Simulation summary

Calculations on monoclinic Mn₄Co₄SiGe₃ [No. 6] with r2SCAN meta-GGA yield a formation energy of -0.31 eV per atom. Calculations on a (100)-oriented surface of orthorhombic manganese aluminum (MnAl) [No. 51] (14.9 Å thick film) with r2SCAN meta-GGA yield a density of states within about 0.2 eV of the Fermi level of 0.534 states/eV per atom, a spin polarisation near the Fermi level of -35.34 % and a largest spin moment on one atom of 3.799 μB. With HISS, we obtain for monoclinic BaPdO₃ [No. 12] a theoretical smallest direct gap of 4.325 eV. Calculations on HfTi4W [Cmmm] with WC yield a volume of 17.4 Å³ per atom. With PBEsol+SOC, we obtain for TaCo2Al [Fm-3m] a magnetic moment of 0.48 μB per atom. As measured, TaCo2Al (Fm-3m) has a saturation moment per atom of 0.375 μB (L2_1). With SCAN, we obtain for trigonal Sn₆Ge₅Si [No. 156] a density of states within about 0.4 eV of the Fermi level of 0.179 states/eV per atom. Calculations on Ti3Nb2Ru5 [P2/m] with DFT (PBEsol) yield a density of states within about 0.2 eV of the Fermi level of 0.678 states/eV per atom, a shear modulus (Hill average) of 86.54 GPa, a Young's modulus (Hill average) of 232.1 GPa, a Poisson's ratio (Hill average) of 0.341, a longitudinal speed of sound in a polycrystal of 6.153 km/s and a transverse speed of sound in a polycrystal of 3.025 km/s. With r2SCAN meta-GGA, we obtain for a (110)-oriented surface of tetragonal Hf₂FeCu [No. 123] (8.8 Å thick film) (remark: doubtful) a surface energy of 1.97 J/m². Calculations on a (100)-oriented surface of tetragonal In₂Ga₃P₅ [No. 119] (4.0 Å thick film) with HSEsol+SOC yield a theoretical smallest direct gap of 2.225 eV. In experiments on Ga0.6In0.4P (alloy, F-43m), the optical gap is 1.85 eV (approximate, 3.5-4 nm film made by ion implantation on GaP(111), optical absorption). With r2SCAN-L, we obtain for Fe(Ti) in LiNbO3-type zinc metatitanate [No. 161] (site fraction 1/8) a net spin moment of the cell of 2 μB and a largest spin moment on one atom of 1.644 μB. Calculations on Bi(Se) in trigonal NbSn₄S₈Se₂ [No. 164] (site fraction 1/6) with HSE06+D3(BJ) (remark: doubtful: the cells may differ in a second way, such as a distortion that only some of them made, so their differences needn't come from the stated change) yield a substitution energy of 1.35 eV. Calculations on orthorhombic BiSnO₂Br [No. 42] with MACE-MPA-0 (machine-learned potential) yield a volume of 20.7 Å³ per atom. Calculations on orthorhombic Rb₂CuAgHfTe₄ [No. 21] with DFT (PBEsol) yield a longitudinal speed of sound in a polycrystal of 2.619 km/s, a transverse speed of sound in a polycrystal of 1.483 km/s and an elastic Debye temperature of 154.7 K. Calculations on neutral Oᵢ in high-pressure hexagonal lithium carbonate (36-atom supercell, referenced to the pure elements) with DFT-LDA (remark: doubtful: it includes the strain energy of another functional's geometry) yield a formation energy of 1.92 eV. With HSE06 hybrid DFT, we obtain for a (010)-oriented surface of monoclinic Si₂GeN₄ [No. 11] (4.4 Å thick film) a theoretical band gap of 1.79 eV. Calculations on C(N) (site 2 of 2) in triclinic Ga₇N₂P₂As₃ [No. 1] (site fraction 1/4) with TASK yield a theoretical widest gap near the Fermi level of 1.039 eV and a theoretical gap between filled and empty levels of 0.000 eV. With HSE06 hybrid DFT, we obtain for a (110)-oriented surface of tetragonal Ti₄TaRu₃Al₂ [No. 99] (8.5 Å thick film) a density of states within about 0.2 eV of the Fermi level of 0.377 states/eV per atom. Calculations on Ga(Al) (site 4 of 4) in tetragonal Pt₃Ni₄Al₇ [No. 123] (with 3.57% gallium) with r2SCAN meta-GGA yield a lattice constant a of 2.947 Å, a lattice constant c of 20.79 Å, a mean distance from the doped site to its 14 nearest neighbours of 2.676 Å and a change in volume per atom of 0.070 %. With r2SCAN+D3(BJ)-ATM, we obtain for β-silver aluminate a volume of 12.6 Å³ per atom. Measurements on it find a volume of 12.73 Å³/atom (diffraction). With r2SCAN meta-GGA, we obtain for neutral Si(Pt) (10-fold site) in trigonal Ca₂Pt₆Si₃ [No. 157] (33-atom host supercell) a largest shift of a host atom of 0.057 Å. With DFT (PBEsol), we obtain for Te substituting for S (5-fold site) in SrSnS3 [Cmcm] (1 in 18) a theoretical gap between filled and empty levels of 0.068 eV. With BEEF-vdW, we obtain for tetragonal TaCo₅Cu₂ [No. 139] (remark: doubtful: the result may owe much to the strain of another method's geometry) a density of states within about 0.4 eV of the Fermi level of 1.125 states/eV per atom. With DFT (PBEsol), we obtain for neutral V(Mn) in tetragonal Ti₂MnPd₉ [No. 123] (48-atom host supercell) a mean outward shift of the defect site's first shell of neighbours of -0.004 Å and a largest shift of a host atom of 0.040 Å. Calculations on neutral V(Mg) in orthorhombic MgZn₂O₃ [No. 31] (48-atom supercell, referenced to the pure elements) with SevenNet-l3i5 (machine-learned potential) yield a formation energy of 7.54 eV. With BEEF-vdW, we obtain for tetragonal IrRh₆Zn [No. 123] a density of states within about 0.4 eV of the Fermi level of 1.097 states/eV per atom. With DFT-LDA, we obtain for hexagonal Nb₂FeGa₃ [No. 194] a magnetic moment of 0.06 μB per atom. Calculations on cubic ZrAuIn [No. 216] with HSE06 hybrid DFT yield a theoretical smallest direct gap of 0.902 eV. With TASK, we obtain for a neutral Zn vacancy (site 2 of 3) in HgZn3Se4 [P3m1] (32-atom cell) a theoretical widest gap near the Fermi level of 1.728 eV and a theoretical gap between filled and empty levels of 0.000 eV. Calculations on Cl(O) (site 3 of 4) in triclinic Cu₃Nb₂O₈ [No. 2] (with 12.5% chlorine) with AM05+U (remark: not the ground state) yield a net spin moment of the cell of 2 μB and a largest spin moment on one atom of 0.724 μB. With optPBE-vdW, we obtain for a (101)-oriented surface of tetragonal CaPd₄Sn₂ [No. 140] (8.7 Å thick film) (remark: doubtful: it includes the strain energy of another functional's geometry) a surface energy of 1.12 J/m². With DFT (PBEsol), we obtain for hexagonal MgYTl [No. 189] a density of states within about 0.2 eV of the Fermi level of 0.204 states/eV per atom. Calculations on monoclinic Y₃LuAs₂SbBi [No. 6] with BEEF-vdW yield a density of states within about 0.4 eV of the Fermi level of 0.175 states/eV per atom.